First-principles data

| Formula | Symmetry | System | Functional | Remark | Result | measured |
|---|---|---|---|---|---|---|
| CuLaO8W2 | P-1, No. 2 | (100) surface plane | DFT (r2SCAN) | - | ionization potential 4.87 eV | - |
| FeNbSe3 | P-31c, No. 163 | (10-11) surface plane | r2SCAN+rVV10 | perhaps lowered by a distortion | surface energy 0.52 J/m² | - |
| Cu2GeS2Se2Zn | Pmn21, No. 31 | - | DFT (r2SCAN) | - | formation energy -0.50 eV per atom | - |
| HfLa2N3 | C2/c, No. 15 | - | DFT (r2SCAN) | - | net magnetic moment 0.00 μB per atom | - |
| As8GeO32Sr3Zr4 | Cm, No. 8 | - | r2SCANh | - | computed band gap 4.88 eV | - |
| Mn16SbO31 | Cm | - | r2SCAN+U | the magnetic order is undecided | largest atomic moment 3.20 μB; magnetisation 1.29 T; size of the spin polarisation at Fermi level 100 % | - |
| BiGa2P | I-42d, No. 122 | Ge substituting for Ga (Ge_{Ga}) | a hydrogen-like model (on r2SCAN+rVV10's band mass) | a hydrogen-like estimate | defect's donor level by HSE06, below the conduction-band bottom 0.00 eV; defect's deepest level by HSE06, from the nearer band edge 0.00 eV | - |
| B2Ir2Sm | Fddd, No. 70 | - | DFT (r2SCAN) | - | density 12.48 g/cm³; energy above competing phases -48 meV/atom; states at Fermi level 0.40 per eV per atom | - |
| SmScO3 | Pnma | - | r2SCAN+rVV10 | 4f moments left out | net magnetic moment 0.00 μB per atom | - |
| gadolinium bromotungstate | P-1, No. 2 | - | DFT (r2SCAN) | - | formation energy -2.71 eV per atom | - |
| 6H-BaRuO3 | P63/mmc | - | DFT (r2SCAN) | - | shear modulus 62 GPa; Young's modulus 163 GPa | - |
| As3La4 | I-43d, No. 220 | - | r2SCAN+rVV10 | - | shear modulus 34 GPa; Young's modulus 88 GPa | - |
| WO2F2 | Pmc21 | - | DFT (r2SCAN) | - | electronic permittivity by r2SCAN 2.64 | - |
| Cu3La | Cmcm, No. 63 | - | DFT (r2SCAN) | - | formation energy -0.14 eV per atom | - |
| orthorhombic holmium manganite | - | - | r2SCAN+U | - | volume 11.2 Å³ per atom | HoMnO3 (P63cm): volume = 12.43 Å³/atom (diffraction) |
| Zr3ZnO | Cmcm | - | DFT (LDA) | - | shear modulus 75 GPa; Young's modulus 194 GPa | - |